## orthorhombic BaLa2NiO5 (Immm, No. 71)
r2SCAN+U results
calculated least direct gap: 2.72 eV

## tetragonal ordered Cd0.5Zn0.5BeTe2 (I-42m, No. 121)
HSE06 results
calculated least direct gap: 2.81 eV

## trigonal LiAuI2 (P3221, No. 154)
HSE06 results
calculated least direct gap: 4.16 eV

## rhombohedral TlHg3O2F3 (R-3m, No. 166)
HSE06 results
calculated least direct gap: 3.05 eV

## tetragonal ordered Cs0.5K0.5TlCl2 (I4/mmm, No. 139)
HSE06 results
calculated least direct gap: 3.20 eV

## tetragonal Li9SbAs2 (I4/mmm, No. 139)
HSE06 results
calculated least direct gap: 1.87 eV
density: 3.05 g/cm³
energy above competing phases: 24 meV/atom

## tetragonal ordered Na0.5Li0.5BaF3 (I4/m, No. 87)
HSE06 results
calculated least direct gap: 8.49 eV

## Na2Cd2O3 (C2)
r2SCAN results
calculated least direct gap: 0.85 eV

## monoclinic CuBS3 (Cc, No. 9)
HSE06 results
calculated least direct gap: 1.59 eV

## monoclinic K2Tl4(CO3)3 (Cm, No. 8)
HSE06 results
calculated least direct gap: 4.38 eV

## NaNiInF6 (P42nm)
r2SCAN+U results
calculated least direct gap: 4.61 eV

## Ca2Y2BeN4 (I4/mmm)
HSE06 results
calculated least direct gap: 1.26 eV

## orthorhombic LaScOSe2 (Pnma, No. 62)
HSE06 results
calculated least direct gap: 2.00 eV

## tetragonal Na2ZnSiS4 (I-4, No. 82)
HSE06 results
calculated least direct gap: 4.43 eV
density: 2.47 g/cm³
energy above competing phases: 14 meV/atom

## cubic Cs3Sb (Fm-3m)
HSEsol results
calculated least direct gap: 1.69 eV
density: 4.67 g/cm³
energy above competing phases: 9 meV/atom
measured: density 4.4 g/cm³ (cubic); Cs3Sb (alloy, Fd-3m): band gap 1.6 eV (300 K)

## K2NaNi3O6 (C2/m)
r2SCAN+U results
calculated least direct gap: 1.09 eV